DFT results

| Formula | Symmetry | Case | Theory | Remark | Highest Γ-point phonon frequency [cm-1] | measured |
|---|---|---|---|---|---|---|
| orthorhombic IrTi | Cmmm, no. 65 | +0.75% (001) biaxial strain | HSE06 | without LO-TO splitting | 318 | - |
| tetragonal GeSi3C4 | P-4m2, no. 115 | +3% strain applied along the [001] axis | r2SCAN | without LO-TO splitting | 900 | - |
| SbSI | C2/m | - | LDA | without LO-TO splitting | 301 | - |
| hexagonal PbSn2Si | P-6m2, no. 187 | - | PBEsol | without LO-TO splitting | 404 | - |
| tetragonal TaCuAg2Te4 | P-42m, no. 111 | at 6 GPa | r2SCAN | without LO-TO splitting | 223 | - |
| Sr2SeS2 | C2/m | - | r2SCAN | without LO-TO splitting | 257 | - |
| trigonal RuInAgH6 | P312, no. 149 | - | MACE-MPA-0 (machine-learned potential) | without LO-TO splitting | 1766 | - |
| orthorhombic Zn3Ca2SrBa6 | Cmm2, no. 35 | -1.5% (001) biaxial strain | PET-MAD-S 1.6 (machine-learned potential) | without LO-TO splitting | 140 | - |
| cubic niobium nitride (NbN) | Pm-3m, no. 221 | constrained to the NbO lattice | PBEsol | without LO-TO splitting | 551 | - |
| trigonal HfSc2SrO6 | P-3m1, no. 164 | - | PET-OMAD-S (machine-learned potential) | without LO-TO splitting | 804 | - |
| TiAlO3 | R-3 | +1% biaxial strain in the (0001) plane, other dimensions held | MACE-MPA-0 (machine-learned potential) | without LO-TO splitting | 670 | - |
| hexagonal strontium telluride (SrTe) | P63/mmc, no. 194 | - | r2SCAN | without LO-TO splitting | 165 | - |
| hexagonal AlCuTi4N2 | P-6m2, no. 187 | - | PBEsol | without LO-TO splitting | 613 | - |
| tetragonal Pt4Zr3As4 | I-42m, no. 121 | - | PET-OMAD-S (machine-learned potential) | without LO-TO splitting | 238 | - |
| tetragonal beryllium telluride (BeTe) | P42/mnm, no. 136 | - | r2SCAN | without LO-TO splitting | 505 | BeTe (F-43m): highest zone-centre phonon = 461 cm⁻¹ (film, Raman scattering) |
| Sr2Mg2SiGe | P4mm | -1.5% uniaxial strain along [110] | r2SCAN | without LO-TO splitting | 299 | - |